DFT-PBEsol predicts that a (110) slab of WGe₂ in I4/mmm (7.0 Å thin film) has a work function of 4.5 eV.
DFT-r2SCAN predicts that ordered BeIr₂Ga₀.₅Al₀.₅ in R3̄m has a lattice constant a of 4.118 Å and a lattice constant c of 20.19 Å.
DFT-PBEsol predicts that a (10-10) film of Ti (approximately 13 Å thick, with Co on the outermost Ti sites) has a density of states within about 0.2 eV of the Fermi level of 1.202 states/eV per atom.
DFT-PBE gives a (001) slab of rock-salt PbSe in Fm3̄m (12.4 Å thin film) an electron affinity of 3.6 eV. In the lab, PbSe (Fm-3m) shows an electron affinity of 4.2 eV.
DFT-PBE gives ordered GaP₀.₄As₀.₆ in Imm2 a mean electron mass of 0.07 electron masses.
DFT (LDA) gives a neutral Se vacancy (next to 3 Sb) in a sheet of GeSb2Se2Te2 (28-atom cell, from the pure elements) (remark: doubtful: it includes the strain energy of another functional's geometry) a defect formation energy of 1.9 eV.
r2SCAN+D3(BJ) predicts that HfSnSe₄ in P3̄m1 has a lattice constant a of 3.787 Å and a lattice constant c of 12.44 Å.
DFT-PBEsol predicts that CsRbTi4C2P2 in I4mm has a volume of 23 Å³ per atom.
PET-MAD-S 1.6 (machine-learned potential) gives neutral Si_C (next to 4 V) in VSiC₂ in P3m1 (32-atom supercell, elemental reference states) a defect formation energy of 3.2 eV.
revPBE gives the (100) surface of TaNbAsP in Imm2 (10.0 Å film) a work function of 4.5 eV.
DFT-PBE predicts that AlB2-type ScB₂ has a volume of 10 Å³ per atom. In experiments on it, the volume is 10.08 Å³/atom (diffraction).
DFT-HSE06 predicts that a (100) slab of ordered Ga₀.₈Al₀.₂P₀.₄As₀.₆ in I4̄m2 (7.9 Å thin film) has an ionization potential of 5.6 eV.